Simulation summary

ThIr2Ge2 (P4/nmm, tetragonal) by r²SCAN -> E_form -0.89 eV/atom
Ag2CuTaTe4 (P-42m, tetragonal) by r²SCAN -> E_form -0.30 eV/atom
Cu2NiSiO5 (C2/m) by r2SCAN+U -> E_form -1.65 eV/atom
Ba2SiTe4 (P21/m) by r²SCAN -> E_form -1.29 eV/atom
ZrWRe (Imma) by r²SCAN -> E_form -0.29 eV/atom
Sc3Al (P63/mmc, hexagonal) by r²SCAN -> E_form -0.29 eV/atom
Ca4MgAl2Si3O14 (P1, triclinic) by r²SCAN -> E_form -3.26 eV/atom
DyFeO3 (Pnma, orthorhombic) by r2SCAN+U -> E_form -2.90 eV/atom; vs measured: formation enthalpy = -1379 kJ/mol (compiled experimental thermochemistry)
PrY3S6 (P21/m, monoclinic) by r2SCAN+rVV10 -> E_form -2.44 eV/atom
BiIrSe (P213, cubic) by r2SCAN+rVV10 -> E_form -0.33 eV/atom
Ra4Zr3TiO12 (P4/mmm, tetragonal) by r²SCAN -> E_form -3.45 eV/atom
η2-CuAl (C2/m, monoclinic) by r²SCAN -> E_form -0.24 eV/atom; vs measured: formation enthalpy = -9.8 kcal/mol, or -0.212 eV/atom (298 K)